Computed values

* orthorhombic BaSiO3: DFT (PBEsol) unit cell dimension a 4.552 Å, b-axis length 5.572 Å, unit cell dimension c 12.45 Å, crystallographic density D_x 4.489 g cm⁻³, mean nearest-neighbour distance 1.821 Å, mean separation ⟨d⟩ between silicon and its 4 closest neighbors 1.643 Å; vs measured: a = 4.585, b = 5.619, c = 12.45 Å (powder XRD, on the paper's own axes), density = 4.399 g/cm³ (orthorhombic, 298 K)
* InAlP2 (I-42d), ε_biax = -1.5% in the (001) plane: hybrid DFT (HSE06) unit cell dimension a 5.601 Å, unit cell dimension c 11.49 Å, crystallographic density D_x 3.753 g cm⁻³, mean nearest-neighbour distance 2.406 Å, minimum first-shell distance around In 2.536 Å, longest center-to-vertex distance in the In coordination polyhedron 2.536 Å